First-principles data

| Compound | Space group | Case | Method | Remark | Result | observed |
|---|---|---|---|---|---|---|
| ordered PbGe0.5Si0.5 | I212121 | - | DFT (r2SCAN) | - | density 7.030 g/cm³; mean distance to the nearest neighbour 2.594 Å; lattice constant a 6.234 Å; lattice constant b 6.239 Å; lattice constant c 12.52 Å; mean distance from Pb to its 4 nearest neighbours 2.837 Å | - |
| Sn2TiSe4Te2 | C2/m | - | optB86b-vdW | - | density of states within about 0.2 eV of the Fermi level 0.377 states/eV per atom | - |
| LiNaGeF6 | P312 | - | PET-MAD-S 1.6 (machine-learned potential) | - | lowest optical phonon at the zone centre (negative if imaginary) 130.5 cm⁻¹ | - |
| ZrTiCSe | R3m | - | DFT (PBEsol) | - | density of states within about 0.2 eV of the Fermi level 0.174 states/eV per atom; mean Fermi velocity 3.354 10⁵ m/s; shear modulus (Hill average) 124.9 GPa; Young's modulus (Hill average) 301.3 GPa; elastic constant C11 315.5 GPa; elastic constant C12 80.43 GPa | - |
| Mo4VRu | P4/mmm | - | SevenNet-0 (machine-learned potential) | - | formation energy -0.1 eV/atom | - |
| trihafnium tetranitride (Hf3N4) | C2/m | - | DFT (r2SCAN) | - | shortest distance from N to its first shell of neighbours 2.104 Å; longest distance from N to its first shell of neighbours 2.326 Å | - |
| CuCdAlTe3 | Cm | - | DFT (PBEsol) | - | lowest optical phonon at the zone centre (negative if imaginary) 39.86 cm⁻¹ | - |
| Zn2PN3 | Cmc21 | -2% uniaxial strain along [100] | DFT (LDA) | - | energy relative to the unstrained cell 3.684 meV/atom; uniaxial stress, positive in tension -5.858 GPa | - |
| RhMg | R-3m | - | DFT (PBEsol) | - | lattice constant a 4.359 Å; lattice constant c 5.344 Å; density 7.206 g/cm³; mean distance to the nearest neighbour 2.670 Å; mean distance from Mg to its 8 nearest neighbours 2.670 Å | - |
| BiSbIn2O6 | Pmn21 | - | hybrid DFT (HSE06) | - | hole mass (harmonic mean over directions) 3.244 m_e; energy of mixing from BiInO3 and SbInO3 in the Pnma structure 7.313 meV/atom | - |
| Nb3Mo5 | C2 | - | AM05 | - | calculated band gap 0.0 eV | - |
| ScSb3S6 | R-3 | - | DFT (r2SCAN) | - | density 3.791 g/cm³; mean distance to the nearest neighbour 2.471 Å; lattice constant a 12.22 Å; lattice constant c 12.24 Å; mean distance from Sb to its 6 nearest neighbours 2.879 Å | - |
| ordered Mg0.5Zn0.5O | Pmmn | - | DFT (r2SCAN) | - | calculated band gap 3.1 eV | Mg0.5Zn0.5O (alloy): band gap = 4.5 eV (film, metastable solid solution) |
| RaAuSeF | P4/nmm | - | DFT (LDA) | - | formation energy -1.9 eV/atom | - |
| Li2SrI4 | C2/m | on the lattice of Li2CaI4 | G0W0+BSE | - | binding energy of the lowest direct exciton 0.935 eV; energy of the lowest bright exciton 5.545 eV; refractive index at 589 nm with excitons 1.886 | - |
| AuCu2Sn | Amm2 | - | PET-OMat-S (machine-learned potential) | - | volume 16 Å³/atom | - |
| Bi2GeO5 | Cmc21 | - | HSE12s | - | calculated smallest direct gap 4.018 eV | Bi2GeO5 (orthorhombic, Cmc21): optical gap = 3.35 eV (powder, nanostructure, from absorption edge near 370 nm, nanosheet microflowers, UV-vis diffuse reflectance) |
| HgGa4Sb4Te | R3m | uniaxial [11-20] strain of +1% | DFT (r2SCAN) | - | volume 30 Å³/atom | - |
| Ruddlesden-Popper Ba2SnO4 | I4/mmm | +1.5% shear strain between [001] and [100] | CHGNet 0.3.0 (machine-learned potential) | - | lowest optical phonon at the zone centre (negative if imaginary) 80.80 cm⁻¹ | - |
| HfTiNbSn | P4mm | - | DFT (r2SCAN) | - | lowest optical phonon at the zone centre (negative if imaginary) 123.9 cm⁻¹ | - |
| TlRbSe | F-43m | at the lattice parameters of CsRbSe | DD-RSH-CAM | - | calculated smallest direct gap 2.774 eV | - |
| Sn2GeSi | P-6m2 | - | hybrid DFT (HSE06) | - | calculated band gap 0.4 eV | - |
| ordered Sc0.5In0.5N | Pmn21 | - | hybrid DFT (HSE06) | - | calculated smallest direct gap 2.563 eV | - |
| NiAuIn2 | P4/mmm | at 10 gigapascals | r2SCAN-L | - | density of states within about 0.2 eV of the Fermi level 0.279 states/eV per atom; mean Fermi velocity 10.20 10⁵ m/s | - |
| ZrPtSTe3 | Pm | - | DFT (LDA) | - | density of states within about 0.4 eV of the Fermi level 0.281 states/eV per atom | - |
| MgSbSe2I | C2/m | +1.6% uniaxial strain along [100] | DFT (PBEsol) | without LO-TO splitting | highest zone-center phonon 276 cm-1 | - |
| LaScO3 | P21/m | - | DFT (PBEsol) | - | calculated band gap 3.8 eV | LaScO3 (Pnma): band gap = 6.0 eV (onset of optical conductivity) |
| Hf4RuAl | I422 | - | DFT (PBEsol) | - | density of states within about 0.2 eV of the Fermi level 0.995 states/eV per atom; shear modulus (Hill average) 37.31 GPa; Young's modulus (Hill average) 102.5 GPa; elastic constant C11 190.9 GPa; elastic constant C12 128.8 GPa; elastic constant C13 99.94 GPa | - |
| Y8Si5C | I-4 | ε_biax = -1.2% in the (001) plane | WC | - | density of states within about 0.4 eV of the Fermi level 0.422 states/eV per atom | - |
| wurtzite zinc monoselenide | P63mc | ε_biax = +2% in the (11-20) plane | Stillinger-Weber (force field) | - | energy relative to the unstrained cell 5.957 meV/atom; mean in-plane stress, positive in tension 2.101 GPa | - |
| TiNb2Ga | P4/mmm | - | DFT (r2SCAN) | - | volume 17 Å³/atom | - |
| Co3N | P6322 | -0.75% biaxial strain in the (11-20) plane | DFT (PBEsol) | - | density of states within about 0.2 eV of the Fermi level 1.201 states/eV per atom; spin polarisation near the Fermi level -41.51 %; largest spin moment on one atom 0.829 μB; energy relative to the unstrained cell 1.246 meV/atom; mean in-plane stress, positive in tension -2.972 GPa | - |